r²SCAN, from the optical spectrum predicts that YMg<sub>3</sub>Hf<sub>12</sub>C<sub>4</sub>N<sub>12</sub> (No. 166) has an intraband plasma energy ħω_p of 4.99 eV.

r²SCAN+rVV10 gives In<sub>4</sub>Se<sub>2</sub>S<sub>3</sub> (No. 12) a modulus of rigidity of 28 GPa and a Young's modulus of elasticity of 72 GPa.

r²SCAN+U predicts that monoclinic Li<sub>2</sub>TiO<sub>3</sub> has a formation energy from the elements of -2.88 eV/atom. When it is measured, the formation enthalpy is -1671 kJ/mol (298.15 K, National Bureau of Standards selected value).

Boltzmann equation in r²SCAN gives CdZnSb<sub>2</sub> (No. 29) (temperature: 300) a BTE-calculated mean phonon thermal conductivity κ<sub>ph</sub> at 300 K using the r²SCAN functional of 0.51 W/(m K), a smallest principal value of the lattice thermal conductivity tensor at 300 K from the Boltzmann transport equation with r²SCAN of 0.40 W/(m K), a ratio of κ<sub>L</sub> in the most conductive direction to that in the least conductive at 300 K (Boltzmann transport, r²SCAN) of 1.45, a r2SCAN BTE mode-averaged phonon linewidth normalized by frequency at 300 K of 7.88 % and a r2SCAN BTE coherent share of κ<sub>lat</sub> at 300 K of 31.30 %.

G0W0 with spin-orbit coupling predicts that GaAlN<sub>2</sub> (No. 156) has a calculated band gap of 4.69 eV.

hybrid DFT (HSE06) predicts that K2TlZn6Sc3O12 (C2/m) has a calculated band gap of 3.75 eV.

hybrid DFT (HSE06) predicts that NiSb2O4 (P42/mbc) has a Λ at κ<sub>cum</sub>/κ<sub>L</sub> = 0.5 (HSE06 phonon BTE, 300 K) of 17.8 nm and a fractional four-phonon scattering rate Γ<sub>4</sub>/Γ<sub>tot</sub> of heat-carrying phonons at 300 K from the HSE06 Boltzmann transport equation (BTE) of 19.8 %.

Boltzmann equation in PET-MAD, on a structure that the potential relaxed and DFT didn't gives Ba<sub>7</sub>Cd<sub>2</sub>Zn<sub>4</sub>Hf<sub>4</sub>O<sub>21</sub> (No. 119) (temperature: 300) a MLIP-BTE fraction of phonon thermal conductivity arising from intermode tunneling at 300 K of 23.97 %, a fractional four-phonon scattering rate Γ<sub>4</sub>/Γ<sub>tot</sub> of heat-carrying phonons at 300 K from the Boltzmann transport equation (BTE) using an ML interatomic potential of 11.0 %, a Λ at κ<sub>cum</sub>/κ<sub>L</sub> = 0.5 (MLP-based phonon BTE, 300 K) of 38.0 nm, a κ<sub>L</sub> along a at 300 K (MLIP, BTE) of 1.65 W/(m K), a b-axis lattice thermal conductivity at 300 K (machine-learned interatomic potential, phonon BTE) of 1.65 W/(m K) and a lattice thermal conductivity along the c axis at 300 K (BTE, MLIP) of 1.50 W/(m K).

DFT (PBEsol) predicts that Sc<sub>4</sub>Si<sub>7</sub> (No. 25) has a formation energy from the elements of -0.65 eV/atom.

r²SCAN+rVV10 gives a (201)-oriented surface of KInSb<sub>4</sub> (No. 5) a γ<sub>surf</sub> of 0.45 J m⁻².

DFT (r2SCAN) predicts that KSr2Ca2Pt4Zn2P6 (P-3m1) has a formation energy from the elements of -1.01 eV/atom.

hybrid DFT (HSE06) predicts that LaAlSiO (No. 129) has a net spin moment of 0.00 μB per atom.